{"compound": "C₃H₃N₇S₃", "space_group": "P1̄, #2", "method": "PBEsol+D3", "remark": "doubtful", "directional harmonic mean hole mass ⟨1/mh*⟩⁻¹ [m0]": 6.364}
{"compound": "MnAu₃Ga", "space_group": "P2₁/m, #11", "method": "HSE06", "E_f [eV atom⁻¹]": -0.27}
{"compound": "CTe₂", "space_group": "Ibam, #72", "system": "under an applied pressure of 6 GPa", "method": "rVV10", "calculated electronic band gap [eV]": 0.00}
{"compound": "LaCo₂B₂", "space_group": "I4/mmm, #139", "method": "r2SCAN", "average DOS within approximately ±0.2 eV of the Fermi level [states/eV per atom]": 0.413}
{"compound": "Bi₂Ta₂O₇", "space_group": "Fd3̄m, #227", "method": "PBEsol", "E_f [eV atom⁻¹]": -2.03}
{"compound": "ScNi2TaO6", "space_group": "R3", "method": "HSE06", "E_f [eV atom⁻¹]": -2.58}
{"compound": "NaLiGeTeO6", "space_group": "R3", "system": "-1% biaxial strain in the (0001) plane", "method": "evGW0@r2SCAN", "calculated electronic band gap [eV]": 6.81}
{"compound": "RbK₅P₂", "space_group": "P3m1, #156", "method": "PET-OMat-S (machine-learned potential)", "bulk modulus K [GPa]": 13}
{"compound": "Ba4Hf3S10", "space_group": "I4/mmm", "system": "+2.4% shear strain between [100] and [001]", "method": "PBEsol", "energy relative to the unstrained structure [meV atom⁻¹]": 1.161, "shear stress [GPa]": 0.611}
{"compound": "full-Heusler TiRu₂Si", "system": "uniaxially strained by +1% along [110], zero transverse strain", "method": "PET-OMat-S (machine-learned potential)", "energy relative to the unstrained structure [meV atom⁻¹]": 1.657, "axial stress under uniaxial loading (tensile positive) [GPa]": 3.924}
{"compound": "Ga₇P₅Sb₂", "space_group": "R3m, #160", "method": "r2SCAN", "remark": "doubtful: the gap is so narrow that the bands may be crossed or inverted", "calculated Eg (direct) [eV]": 0.122}
{"compound": "In3B2PAs4", "space_group": "Imm2", "method": "r2SCAN", "average DOS within approximately ±0.2 eV of the Fermi level [states/eV per atom]": 0.029}
{"compound": "HfZnGa₂", "space_group": "P4/mmm, #123", "method": "PBEsol", "lattice parameter a [angstrom]": 4.031, "length of lattice vector c [angstrom]": 3.951, "ρ [g/cm^3]": 9.915, "mean distance to the closest neighbouring atom [angstrom]": 2.822}
{"compound": "cubic PbHfO₃", "method": "WC", "calculated Eg (direct) [eV]": 2.393, "lab value": "PbHfO3 (perovskite, Pbam): band gap 3.4 eV (optical measurement)"}
{"compound": "AgCu₃", "space_group": "C2/m, #12", "method": "LDA", "atomic volume [A^3/atom]": 12.2}
{"compound": "Co₂AlGa₂", "space_group": "P3̄m1, #164", "method": "PBEsol", "average DOS within approximately ±0.2 eV of the Fermi level [states/eV per atom]": 0.800, "Hill-averaged shear modulus GH [GPa]": 76.84, "Hill-averaged Young's modulus [GPa]": 197.6, "elastic constant C11 [GPa]": 256.0, "elastic constant C12 [GPa]": 108.1, "elastic constant C13 [GPa]": 78.65}